Calculated properties

optB88-vdW run on L12 Pt3Sn (Pm-3m), at 9 GPa finished: density of states within about 0.2 eV of the Fermi level = 0.316 states/eV per atom, mean Fermi velocity = 3.053 10⁵ m/s
r2SCAN+rVV10 run on tetragonal Nb2 Ru3 Ti1 (P4/mmm) finished: density of states within about 0.2 eV of the Fermi level = 0.931 states/eV per atom
DFT-PBE run on trigonal Hf1 Mo1 N1 (P3m1) finished: density of states within about 0.2 eV of the Fermi level = 0.307 states/eV per atom, mean Fermi velocity = 5.769 10⁵ m/s
DFT-PBE run on B1 CdO, 6 GPa finished: density of states within about 0.2 eV of the Fermi level = 0.033 states/eV per atom
DFT-r2SCAN run on fcc Ca (Fm-3m), [001], [110] shear strain component = +3% finished: density of states within about 0.2 eV of the Fermi level = 1.153 states/eV per atom, Drude plasma energy (mean over directions) = 4.702 eV, resistivity times mean free path, ρλ (mean over directions) = 12.30 10⁻¹⁶ Ω m², energy relative to the unstrained cell = 2.242 meV/atom, shear stress = 0.526 GPa
DFT-PBEsol run on AlB2-type TaB2, -3.6% uniaxial deformation along [11-20], cell otherwise fixed finished: density of states within about 0.2 eV of the Fermi level = 0.319 states/eV per atom, mean Fermi velocity = 9.030 10⁵ m/s, Drude plasma energy (mean over directions) = 9.451 eV, resistivity times mean free path, ρλ (mean over directions) = 5.632 10⁻¹⁶ Ω m², energy relative to the unstrained cell = 24.75 meV/atom, uniaxial stress, positive in tension = -25.52 GPa
optB88-vdW run on hexagonal HfB2 finished: density of states within about 0.2 eV of the Fermi level = 0.101 states/eV per atom
DFT-PBEsol run on tetragonal Na1 Sb1 Zn1 (P4/nmm), +2% (001) biaxial strain finished: density of states within about 0.2 eV of the Fermi level = 0.135 states/eV per atom, Drude plasma energy (mean over directions) = 1.870 eV, Drude plasma energy (in the basal plane) = 2.251 eV, Drude plasma energy (along c) = 0.598 eV, resistivity times mean free path, ρλ (mean over directions) = 75.98 10⁻¹⁶ Ω m², resistivity times mean free path, ρλ (in the basal plane) = 55.34 10⁻¹⁶ Ω m²
LAK run on trigonal Ag1 Al3 Co1 (P3m1) finished: density of states within about 0.2 eV of the Fermi level = 0.248 states/eV per atom
DFT-PBEsol run on tetragonal Mo1 Nb1 V1 (I4mm) finished: density of states within about 0.2 eV of the Fermi level = 0.956 states/eV per atom, mean Fermi velocity = 4.565 10⁵ m/s, shear modulus (Hill average) = 46.53 GPa, Young's modulus (Hill average) = 130.2 GPa, elastic constant C11 = 346.5 GPa, elastic constant C12 = 150.0 GPa; vs experiment: Mo1 Nb1 V1 (alloy, Im-3m): shear modulus 61.1 GPa (Hill average of constants from in-situ neutron diffraction), Young's modulus 167.9 GPa (Hill average of constants from in-situ neutron diffraction)
RPBE run on tetragonal Mg1 P1 Sn1 (P4/nmm) finished: density of states within about 0.2 eV of the Fermi level = 0.184 states/eV per atom
DFT-PBEsol run on VMoSi (F-43m) finished: density of states within about 0.2 eV of the Fermi level = 0.785 states/eV per atom, mean Fermi velocity = 3.273 10⁵ m/s, spin polarisation near the Fermi level = 9.23 %, largest spin moment on one atom = 1.044 μB
BLYP run on rhombohedral In2 N1 Sb1 (R3m), cell parameters taken from In2NAs finished: density of states within about 0.2 eV of the Fermi level = 0.270 states/eV per atom
DFT-r2SCAN run on orthorhombic Cu1 Zn1 (Pmma) finished: density of states within about 0.2 eV of the Fermi level = 0.235 states/eV per atom, mean Fermi velocity = 12.47 10⁵ m/s, Drude plasma energy (mean over directions) = 9.632 eV, resistivity times mean free path, ρλ (mean over directions) = 7.179 10⁻¹⁶ Ω m²
LDA (VWN)+SOC run on hexagonal NbB2, 2 GPa finished: density of states within about 0.2 eV of the Fermi level = 0.340 states/eV per atom, mean Fermi velocity = 8.251 10⁵ m/s
DFT-PBE run on delta-Pd2Al3 (P-3m1) finished: density of states within about 0.2 eV of the Fermi level = 0.234 states/eV per atom